Calculated properties

TaWCSi (R3m); PBE; lowest ω_opt(Γ) (< 0 if imaginary) 122.5 1/cm
CrNiSe2 (P-3m1), at 5 GPa; PBEsol; average volume per atom 14.9 Å³ per atom
InScO3 (P3m1, No. 156); SevenNet-l3i5 (machine-learned potential); E_f -2.42 eV/atom
IrCu3 (I4/mmm, No. 139); PBEsol; electronic density of states near the Fermi level (within about 0.2 eV) 0.807 states/eV per atom; ⟨vF⟩ 2.354 10⁵ m/s; intraband plasma frequency ωp (isotropic average) 3.417 eV; Drude plasma frequency for light polarized in the basal plane 3.790 eV; unscreened plasma frequency along c 2.512 eV; orientationally averaged ρλ figure of merit 12.52 10⁻¹⁶ Ω m²
Zn2Te3O8 (C2/c), +3% biaxial strain in the (001) plane, other dimensions held; PBEsol; theoretical E_gap 3.37 eV [measured: unstrained Zn2Te3O8 (C2/c): band gap = 3.75 eV (single crystal, optical absorption)]
TiTa (Pm-3m); rev-vdW-DF2; electronic density of states near the Fermi level (within about 0.2 eV) 2.002 states/eV per atom; ⟨vF⟩ 3.757 10⁵ m/s; relative energy vs. the P-6m2 polymorph -43.13 meV atom⁻¹
ordered LiTa0.5Nb0.5O3 (C2, No. 5), +0.5% [010] uniaxial strain; SevenNet-l3i5+D3(BJ) (machine-learned potential); E(ε) − E(0) 0.146 meV atom⁻¹; applied uniaxial stress (σ > 0 for tension) 0.771 GPa
Ga2AlN3 (Cm), +3% biaxial strain in the (100) plane; MACE-MPA-0 (machine-learned potential); E(ε) − E(0) 19.92 meV atom⁻¹; mean in-plane stress σ∥ (positive = tensile) 9.254 GPa
Ga2Al4NAs5 (P3m1); PBEsol; average volume per atom 20.9 Å³ per atom
ordered Zr0.5Ti0.5O2 (P-4m2, No. 115), under an applied pressure of 10 GPa; GW (G₀W₀@PBE); theoretical minimum direct energy gap 4.023 eV [measured: Zr0.5Ti0.5O2 (alloy, Pbcn) at ambient pressure: band gap = 3.65 eV (diffuse reflectance at room temperature)]
ordered K0.5Li0.5TaO3 (R3, No. 146), uniaxial [0001] strain of +3%, laterally clamped; PBEsol; theoretical minimum direct energy gap 2.676 eV
ordered Ti0.5Hf0.5Si (Pmmm, No. 47); LDA (remark: without LO-TO splitting); top zone-centre optical mode 366 1/cm
PdP2 (C2/c, No. 15); PBE; average volume per atom 17.2 Å³ per atom
TaPtTe4 (P2/m, No. 10); LDA (remark: doubtful: it includes the strain energy of another functional's geometry); E_f -0.23 eV/atom
CsCdBr3 (P6_3/mmc, No. 194), +0.5% [0001] uniaxial strain; PBEsol; lowest ω_opt(Γ) (< 0 if imaginary) 19.54 1/cm; orientationally averaged electronic relative permittivity εr,∞ 3.559; directionally averaged long-wavelength refractive index 1.887; linear birefringence (e-ray index minus o-ray index) 0.045 [measured: unstrained CsCdBr3 (hexagonal, P63/mmc): refractive index = 1.76 (at 1000 nm)]
inverse perovskite Ti3AlN; r2SCAN; average volume per atom 13.9 Å³ per atom
ordered Cd0.5Hg0.5S (P3m1, No. 156), -1% [0001] uniaxial strain; HSE06@PBE; theoretical E_gap 1.16 eV
Ni2CuAg (Amm2, No. 38); PBEsol; net spin moment 0.06 μB/atom
TiNbCN (P4/mmm); WC; E_f -1.36 eV/atom
Hf2VCN2 (Imm2), -4.5% biaxial strain in the (010) plane; r2SCAN (remark: not the ground state; doubtful); maximum distance from Hf to its first-shell neighbors 2.280 Å; relative change in the (010) interplanar spacing 2.244 %
ordered Sn0.5Si0.5C (P-4m2, No. 115), under biaxial strain of +1.6% in the (001) plane; PBE0; theoretical minimum direct energy gap 3.472 eV
YLuSi2O7 (C2); r2SCAN; harmonic average of the effective mass of holes over crystal directions 2.555 m_e
B4NPAs2 (R3m, No. 160); PBEsol; lattice parameter a 3.169 Å; c lattice constant 30.89 Å; calculated density 4.415 g/cm^3; mean nearest-neighbour distance 1.855 Å
NbAg (Pm-3m, No. 221); r²SCAN+rVV10; E_f 0.56 eV/atom
ZrWGa6 (C2/m), -1% biaxial strain in the (010) plane; PBE; lattice parameter a 9.546 Å; b lattice parameter 3.899 Å; c lattice constant 7.605 Å; calculated density 8.856 g/cm^3; mean nearest-neighbour distance 2.705 Å; minimum first-shell coordination distance d_min of W 2.674 Å
Co2PtNi (Cmmm, No. 65), -1.5% [001] uniaxial strain; PET-OMat-S (machine-learned potential); average volume per atom 12.2 Å³ per atom
Ti2Pt2GeSi (P-4m2), +1.5% biaxial strain in the (001) plane, other dimensions held; B3LYP; theoretical minimum direct energy gap 2.041 eV
TiSiC2 (P6_3mc, No. 186), under biaxial strain of -1.5% in the (0001) plane; PBE (remark: doubtful); harmonic average of the effective mass of holes over crystal directions 0.455 m_e
ordered Ge0.5Sn0.5O2 (P-4m2, No. 115); PBEsol; lowest ω_opt(Γ) (< 0 if imaginary) 69.03 1/cm
Zr4SiC (Imma, No. 74); PBEsol; maximum distance from Si to its first-shell neighbors 2.578 Å
GaSnSbS4, two-dimensional crystal; AM05 (remark: doubtful); conduction band minimum below the vacuum level 4.66 eV
BaFe2NbO6 (R3); PBEsol; E_f -2.09 eV/atom